Simulation summary

NiClI, free-standing 2D crystal, both in-plane lattice constants changed by +1%
functional: vdW-DF2
maximum site-projected spin moment: 1.388 μB
elastic strain energy: 1.422 meV atom⁻¹
average in-plane stress (tensile positive): 0.491 N/m

K2CoPdF6 (space group P4/mmm)
functional: DFT-PBEsol
maximum site-projected spin moment: 2.504 μB

TlCr2CoO6 (space group C2/m)
functional: DFT (r2SCAN)
maximum site-projected spin moment: 2.800 μB

Cu₂MnGeO₄ (space group Pc, No. 7)
functional: PBE+U
maximum site-projected spin moment: 4.570 μB

nickel tin oxide Ni₂Sn₂O₇ (space group Fd3̄m, No. 227)
functional: PBE+U
maximum site-projected spin moment: 1.520 μB

lanthanum manganese tin oxide La₂MnSnO₆ (space group C2/m, No. 12), +2% uniaxial deformation along [100]
functional: AM05
maximum site-projected spin moment: 4.397 μB

silver chromium iron oxide Ag₂CrFeO₄ (space group C2, No. 5)
functional: PBE+U
maximum site-projected spin moment: 4.290 μB

SrMn3Cr4O12 (space group Im-3)
functional: PBE+U
maximum site-projected spin moment: 3.960 μB

lithium cobalt manganese oxide Li₅Co₂Mn₅O₁₂ (space group C2, No. 5)
functional: DFT (r2SCAN)
maximum site-projected spin moment: 4.320 μB

calcium lanthanum cobalt oxide CaLaCoO₄ (space group P2₁2₁2₁, No. 19)
functional: DFT (r2SCAN)
maximum site-projected spin moment: 1.760 μB

vanadium chloride VCl₂ (space group C2/m, No. 12)
functional: LDA (VWN)+U
maximum site-projected spin moment: 2.580 μB

manganese sulfide MnS (space group I4̄m2, No. 119), +2% (001) biaxial strain, out-of-plane dimension fixed
functional: DFT-PBE
maximum site-projected spin moment: 3.948 μB
elastic strain energy: 6.276 meV atom⁻¹
average in-plane stress (σxx + σyy)/2 (tensile > 0): 2.201 GPa
experiment: unstrained MnS (Fm-3m): ordered moment 4.54 μB (for Mn, at 4.2 K, by neutron diffraction)